Simulation summary

formula  symmetry  method  remark  result  observed
Y2CuGe4O12  P-1  r2SCAN  -  high-frequency edge of the phonon DOS 904 cm-1; highest longitudinal-optic mode frequency at the Brillouin zone centre 901 cm-1; phonon band centre 388 cm-1; Debye temperature from the mean lattice vibrational frequency 745 K; width of the largest phonon bandgap 157 cm-1; ZPE 72.2 meV per atom  -
RbSr(CO3)F  #187  r2SCAN  -  high-frequency edge of the phonon DOS 1522 cm-1; highest longitudinal-optic mode frequency at the Brillouin zone centre 1522 cm-1; phonon band centre 406 cm-1; Debye temperature from the mean lattice vibrational frequency 778 K; width of the largest phonon bandgap 363 cm-1; ZPE 75.5 meV per atom  -
NaMnCrF6  #150  r2SCAN+U  -  high-frequency edge of the phonon DOS 601 cm-1; highest longitudinal-optic mode frequency at the Brillouin zone centre 601 cm-1; phonon band centre 281 cm-1; Debye temperature from the mean lattice vibrational frequency 540 K; width of the largest phonon bandgap 30 cm-1; ZPE 52.3 meV per atom  -
SrCaZnAsP  #36  r2SCAN  -  high-frequency edge of the phonon DOS 306 cm-1; highest longitudinal-optic mode frequency at the Brillouin zone centre 306 cm-1; phonon band centre 163 cm-1; Debye temperature from the mean lattice vibrational frequency 313 K; width of the largest phonon bandgap 0 cm-1; ZPE 30.3 meV per atom  -
Ba2PtZrO6  #225  r2SCAN  -  high-frequency edge of the phonon DOS 780 cm-1; phonon band centre 311 cm-1; Debye temperature from the mean lattice vibrational frequency 596 K; width of the largest phonon bandgap 137 cm-1; ZPE 57.8 meV per atom; constant-volume specific heat (Cv, 298 K) 0.307 J/g·K  -
manganese gallium selenide  #82  r2SCAN  -  high-frequency edge of the phonon DOS 268 cm-1; highest longitudinal-optic mode frequency at the Brillouin zone centre 268 cm-1; phonon band centre 158 cm-1; Debye temperature from the mean lattice vibrational frequency 303 K; width of the largest phonon bandgap 7 cm-1; ZPE 29.3 meV per atom  -
K3AsS3  P213  r2SCAN+rVV10  -  high-frequency edge of the phonon DOS 367 cm-1; highest longitudinal-optic mode frequency at the Brillouin zone centre 367 cm-1; phonon band centre 157 cm-1; Debye temperature from the mean lattice vibrational frequency 301 K; width of the largest phonon bandgap 77 cm-1; ZPE 29.1 meV per atom  -
Gd2Pd2O5  #84  r2SCAN  -  high-frequency edge of the phonon DOS 617 cm-1; highest longitudinal-optic mode frequency at the Brillouin zone centre 611 cm-1; phonon band centre 315 cm-1; Debye temperature from the mean lattice vibrational frequency 604 K; width of the largest phonon bandgap 0 cm-1; ZPE 58.6 meV per atom  -
BaLa4Cu4FeO13  P4/m  r2SCAN+U  may be too low, without LO-TO splitting  high-frequency edge of the phonon DOS 711 cm-1  -
germanium monoxide  #31  r2SCAN+rVV10  -  high-frequency edge of the phonon DOS 705 cm-1; highest longitudinal-optic mode frequency at the Brillouin zone centre 705 cm-1; phonon band centre 293 cm-1; Debye temperature from the mean lattice vibrational frequency 562 K; width of the largest phonon bandgap 26 cm-1; ZPE 54.5 meV per atom  -
K2TiS3  C2/c  r2SCAN+rVV10  -  high-frequency edge of the phonon DOS 501 cm-1; highest longitudinal-optic mode frequency at the Brillouin zone centre 501 cm-1; phonon band centre 187 cm-1; Debye temperature from the mean lattice vibrational frequency 358 K; width of the largest phonon bandgap 25 cm-1; ZPE 34.7 meV per atom  -
Cu2HgSnS4  #31  r2SCAN  may be too low, without LO-TO splitting  high-frequency edge of the phonon DOS 353 cm-1  -
ordered Hg0.5Zn0.5Se  #8  r2SCAN+rVV10  -  high-frequency edge of the phonon DOS 233 cm-1; highest longitudinal-optic mode frequency at the Brillouin zone centre 233 cm-1; phonon band centre 128 cm-1; Debye temperature from the mean lattice vibrational frequency 245 K; width of the largest phonon bandgap 0 cm-1; ZPE 23.7 meV per atom  -
DyAl3  #166  r2SCAN  -  high-frequency edge of the phonon DOS 321 cm-1; phonon band centre 211 cm-1; Debye temperature from the mean lattice vibrational frequency 405 K; width of the largest phonon bandgap 21 cm-1; ZPE 39.2 meV per atom; constant-volume specific heat (Cv, 298 K) 0.373 J/g·K  -
Ag6Te2Se  #12  r2SCAN  has imaginary modes; may be too low, without LO-TO splitting  high-frequency edge of the phonon DOS 159 cm-1  -
MnMo2O8  P-1  r2SCAN+U+rVV10  -  high-frequency edge of the phonon DOS 1054 cm-1; highest longitudinal-optic mode frequency at the Brillouin zone centre 1052 cm-1; phonon band centre 423 cm-1; Debye temperature from the mean lattice vibrational frequency 812 K; width of the largest phonon bandgap 157 cm-1; ZPE 78.7 meV per atom  -
Sc4Ru7Ge6  #229  r2SCAN  -  high-frequency edge of the phonon DOS 295 cm-1; phonon band centre 175 cm-1; Debye temperature from the mean lattice vibrational frequency 335 K; width of the largest phonon bandgap 0 cm-1; ZPE 32.5 meV per atom; constant-volume specific heat (Cv, 298 K) 0.301 J/g·K  -
Mg2VN3  #36  r2SCAN  -  high-frequency edge of the phonon DOS 928 cm-1; highest longitudinal-optic mode frequency at the Brillouin zone centre 928 cm-1; phonon band centre 436 cm-1; Debye temperature from the mean lattice vibrational frequency 837 K; width of the largest phonon bandgap 18 cm-1; ZPE 81.2 meV per atom  -
Sc2Rh4ZnGa  P4/mmm  r2SCAN  -  high-frequency edge of the phonon DOS 300 cm-1; phonon band centre 173 cm-1; Debye temperature from the mean lattice vibrational frequency 331 K; width of the largest phonon bandgap 34 cm-1; ZPE 32.1 meV per atom; constant-volume specific heat (Cv, 298 K) 0.294 J/g·K  -
La3Pt4  #148  r2SCAN  -  high-frequency edge of the phonon DOS 147 cm-1; phonon band centre 81 cm-1; Debye temperature from the mean lattice vibrational frequency 155 K; width of the largest phonon bandgap 0 cm-1; ZPE 15.0 meV per atom; constant-volume specific heat (Cv, 298 K) 0.144 J/g·K  Debye temperature 178 K (with under 20% LaPt₂ impurity, from the heat capacity, on a polycrystal)
BaZn2As2  #164  r2SCAN  -  high-frequency edge of the phonon DOS 214 cm-1; highest longitudinal-optic mode frequency at the Brillouin zone centre 214 cm-1; phonon band centre 128 cm-1; Debye temperature from the mean lattice vibrational frequency 246 K; width of the largest phonon bandgap 9 cm-1; ZPE 23.9 meV per atom  -
filled skutterudite SrFe4Sb12  -  r2SCAN  -  high-frequency edge of the phonon DOS 259 cm-1; phonon band centre 145 cm-1; Debye temperature from the mean lattice vibrational frequency 278 K; width of the largest phonon bandgap 64 cm-1; ZPE 26.9 meV per atom; constant-volume specific heat (Cv, 298 K) 0.228 J/g·K  -
Sr2Mn3O8  #12  r2SCAN+U  -  high-frequency edge of the phonon DOS 697 cm-1; highest longitudinal-optic mode frequency at the Brillouin zone centre 694 cm-1; phonon band centre 378 cm-1; Debye temperature from the mean lattice vibrational frequency 726 K; width of the largest phonon bandgap 0 cm-1; ZPE 70.3 meV per atom  -
YAlC  Cmcm  r2SCAN+rVV10  -  high-frequency edge of the phonon DOS 648 cm-1; phonon band centre 322 cm-1; Debye temperature from the mean lattice vibrational frequency 619 K; width of the largest phonon bandgap 71 cm-1; ZPE 60.0 meV per atom; constant-volume specific heat (Cv, 298 K) 0.469 J/g·K  -
Li5ReO6  C2/m  r2SCAN  -  high-frequency edge of the phonon DOS 830 cm-1; phonon band centre 396 cm-1; Debye temperature from the mean lattice vibrational frequency 760 K; width of the largest phonon bandgap 8 cm-1; ZPE 73.7 meV per atom; constant-volume specific heat (Cv, 298 K) 0.693 J/g·K  -
β-potassium silanide  #62  r2SCAN  -  high-frequency edge of the phonon DOS 2000 cm-1; phonon band centre 710 cm-1; Debye temperature from the mean lattice vibrational frequency 1363 K; width of the largest phonon bandgap 856 cm-1; ZPE 132.1 meV per atom; constant-volume specific heat (Cv, 298 K) 1.02 J/g·K  -
zirconium monosulfide  #129  r2SCAN  -  high-frequency edge of the phonon DOS 335 cm-1; phonon band centre 199 cm-1; Debye temperature from the mean lattice vibrational frequency 382 K; width of the largest phonon bandgap 19 cm-1; ZPE 37.0 meV per atom; constant-volume specific heat (Cv, 298 K) 0.370 J/g·K  -
Ba4BiAsO  #107  r2SCAN+rVV10  -  high-frequency edge of the phonon DOS 360 cm-1; highest longitudinal-optic mode frequency at the Brillouin zone centre 297 cm-1; phonon band centre 108 cm-1; Debye temperature from the mean lattice vibrational frequency 207 K; width of the largest phonon bandgap 62 cm-1; ZPE 20.0 meV per atom  -
Sr5Ge3  #140  r2SCAN  has imaginary modes; may be too low, without LO-TO splitting  high-frequency edge of the phonon DOS 200 cm-1  -
PbReO4Cl  Pmn21  r2SCAN  -  high-frequency edge of the phonon DOS 1021 cm-1; highest longitudinal-optic mode frequency at the Brillouin zone centre 1007 cm-1; phonon band centre 316 cm-1; Debye temperature from the mean lattice vibrational frequency 606 K; width of the largest phonon bandgap 489 cm-1; ZPE 58.7 meV per atom  -
BaSrSi  Pnma  r2SCAN  -  high-frequency edge of the phonon DOS 235 cm-1; highest longitudinal-optic mode frequency at the Brillouin zone centre 235 cm-1; phonon band centre 114 cm-1; Debye temperature from the mean lattice vibrational frequency 218 K; width of the largest phonon bandgap 39 cm-1; ZPE 21.1 meV per atom  -
spinel zinc chromite  -  r2SCAN+U  -  high-frequency edge of the phonon DOS 704 cm-1; highest longitudinal-optic mode frequency at the Brillouin zone centre 689 cm-1; phonon band centre 404 cm-1; Debye temperature from the mean lattice vibrational frequency 775 K; width of the largest phonon bandgap 8 cm-1; ZPE 75.1 meV per atom  -